Computed values

formula & symmetry & case & expt. & theory & remark & result \\
\hline
tetragonal Nb2Se & P4/nmm, #129 & -2% (001) biaxial strain & unstrained Nb2Se (C2/m): volume 18.51 Å³/atom (diffraction) & HSE06+D3(BJ) & - & average volume per atom 17 Å^3/atom \\
tetragonal NbCo3 & I4/mmm, #139 & external pressure of 4.5 GPa & - & MACE-MPA-0 (machine-learned potential) & - & average volume per atom 12 Å^3/atom \\
BaAsP2 & P-1 & - & - & GW (G₀W₀@r²SCAN) & - & theoretical smallest valence-to-conduction band gap at the same k-point 1.561 eV \\
orthorhombic SrMg2Pd & Cmcm, #63 & - & - & MACE-MPA-0 (machine-learned potential) & - & average volume per atom 26 Å^3/atom \\
orthorhombic Zn2Cd2S2SeTe & Amm2, #38 & - & - & r2SCAN & - & ΔE_f -0.7 eV/atom \\
orthorhombic V3GaN & Cmcm, #63 & - & - & r2SCAN & - & average volume per atom 12 Å^3/atom \\
triclinic Pb4H6Cl10Si4 & P-1, #2 & external pressure of 4.5 GPa & - & HSE06+D3 & - & average volume per atom 20 Å^3/atom \\
monoclinic KFeSe2 & C2/c, #15 & +0.75% (001) biaxial strain & unstrained KFeSe2 (C2/c): ordered moment 3 μB (powder, for Fe, neutron diffraction) & TASK & - & largest local spin magnetic moment μ_spin 3.574 μB \\
rhombohedral MgAl2PbO6 & R3, #146 & - & - & optPBE-vdW & - & θ_D^el 597.4 K \\
rhombohedral InGa2Al3P6 & R3, #146 & cell parameters taken from InGa2Al3As6 & - & mBJ & - & theoretical smallest valence-to-conduction band gap at the same k-point 2.010 eV \\
orthorhombic HfSiO4 & Cmmm, #65 & -1.2% (010) biaxial strain & - & PBEsol & - & directional harmonic mean hole mass ⟨1/m_h*⟩⁻¹ 1.668 m_e; E_strained − E_unstrained 7.670 meV/atom; average in-plane stress (σ_xx + σ_yy)/2 (tensile > 0) -9.950 GPa \\
NbIrPb & F-43m & - & - & r2SCAN & doubtful & directional harmonic mean hole mass ⟨1/m_h*⟩⁻¹ 0.688 m_e \\
cubic BaCoZn3 & Pm-3m, #221 & - & - & rev-vdW-DF2+U+SOC & - & near-Fermi-level density of states (DOS, window half-width ≈ 0.2 eV) 0.502 states/eV per atom \\
rhombohedral BSe & R-3m, #166 & - & - & HSE03 & - & theoretical band-gap energy 2.6 eV \\
tetragonal La2Ni2SnSiP2 & P4mm, #99 & - & - & r2SCAN & - & incompressibility 81 GPa \\
rhombohedral Y2ScAlO6 & R-3, #148 & - & - & r2SCAN & - & strong-absorption onset (α = 10 μm⁻¹) 5.769 eV; R(589 nm) 12.20 %; n at 589 nm 2.073; optical constant k at λ = 589 nm 0.000; n at 193 nm 2.733; optical constant k at λ = 193 nm 0.892 \\
Li2AgAuP4 & P1 & - & - & PET-MAD-S 1.6 (machine-learned potential) & - & average volume per atom 18 Å^3/atom \\
trigonal Ni4In3Sn2Sb & P3m1, #156 & - & - & PET-OMat-S (machine-learned potential) & - & lowest optical-branch frequency at the BZ center (negative for an imaginary mode) 56.55 1/cm \\
trigonal NiRuF6 & P312, #149 & -2% uniaxial deformation along [1-100] & - & r2SCAN & - & total magnetic moment per atom 0.5 μB per atom \\
rhombohedral HfNb2WC3 & R3m, #160 & - & - & SOGGA11 & - & average volume per atom 13 Å^3/atom \\
monoclinic Cd5Al2 & C2/c, #15 & - & - & PBEsol & doubtful & near-Fermi-level density of states (DOS, window half-width ≈ 0.4 eV) 0.355 states/eV per atom \\
orthorhombic Al2OTe2 & Imm2, #44 & - & - & HSE06 & - & θ_D^el 220.0 K \\
triclinic SrCa2In2As4 & P1, #1 & chemically ordered, P1 & - & PET-OMAD-S (machine-learned potential) & - & isotropic aggregate V_S 2.118 km/s; θ_D^el 229.9 K \\
triclinic Ge4RuP4 & P1, #1 & - & - & PBEsol & - & directional harmonic mean hole mass ⟨1/m_h*⟩⁻¹ 1.169 m_e \\